Simulation summary

HfZr₅Rh₄Cu₂ [#107], biaxially strained by +4.5% in the (110) plane | r²SCAN+SOC | cell volume per atom: 18 A^3/atom
CsK₂At₃ [#164] | optB88-vdW | cell volume per atom: 52 A^3/atom
Ca₂ZnPtN [#123] | HSE06 | cell volume per atom: 18 A^3/atom
hexagonal Li3Sb [P63/mmc] | MS1 | cell volume per atom: 19 A^3/atom [observed: volume = 19.88 Å³/atom (diffraction)]
WTi₃C₄ [#187] | r²SCAN+D3(BJ)-ATM | cell volume per atom: 11 A^3/atom
Sc₂In₂AlN₅ [#166] | PBEsol | cell volume per atom: 11 A^3/atom
Cs2PdBr4 [I4/mmm] | HSE06 | cell volume per atom: 44 A^3/atom
ZrSn₂S₄Se₂ [#156], under uniaxial strain of +3% in the [11-20] direction | MACE-MPA-0+D3(BJ) (machine-learned potential) | cell volume per atom: 23 A^3/atom